formula; space group; system; observed; functional; remark; result
MnAg₂N₂; P3̄m1, #164; -; -; AM05; -; "density of states within about 0.2 eV of the Fermi energy 0.414 states/eV per atom; degree of spin polarisation around EF 35.93 %; highest spin magnetic moment among all atomic sites 2.452 Bohr magnetons"
indium; Im3̄m, #229; -; -; PBE+SOC; -; density of states within about 0.2 eV of the Fermi energy 0.491 states/eV per atom
bcc sodium; -; -; shear modulus = 2.53 GPa, Young's modulus = 3.9 GPa (polycrystal, 295 K, nanoindentation), C11 = 7.59 GPa (bcc), C12 = 6.1 GPa (single crystal, 300 K); PBEsol+SOC; -; "density of states within about 0.2 eV of the Fermi energy 0.452 states/eV per atom; average band velocity magnitude at EF 10.74 10⁵ m/s; Hill shear modulus 2.77 GPa; VRH-averaged elastic modulus E 7.45 GPa; C11 8.89 GPa; C12 7.52 GPa"
HfTiSi4; Amm2; +2% uniaxial strain along [100]; -; DFT (PBEsol); -; "density of states within about 0.2 eV of the Fermi energy 0.241 states/eV per atom; E_strained − E_unstrained 4.496 meV per atom; axial stress under uniaxial loading (tensile positive) 4.890 GPa"
ZnGa; P4/mmm, #123; lattice parameters set to AgZn values; -; DFT (r2SCAN); -; "density of states within about 0.2 eV of the Fermi energy 0.315 states/eV per atom; average band velocity magnitude at EF 16.74 10⁵ m/s"
SnCuNi₂; F4̄3m, #216; -; -; DFT (PBEsol); -; "density of states within about 0.2 eV of the Fermi energy 0.561 states/eV per atom; average band velocity magnitude at EF 6.073 10⁵ m/s"
CdSiSeTe₂; -; freestanding sheet, -0.5% in-plane uniaxial strain perpendicular to the shortest lattice vector; -; DFT (PBE); doubtful; density of states within about 0.2 eV of the Fermi energy 0.369 states/eV per atom
Sn₂VS₃Se₃; P3m1, #156; -; -; vdW-DF-cx; -; "density of states within about 0.2 eV of the Fermi energy 0.262 states/eV per atom; degree of spin polarisation around EF 76.03 %; highest spin magnetic moment among all atomic sites 1.358 Bohr magnetons"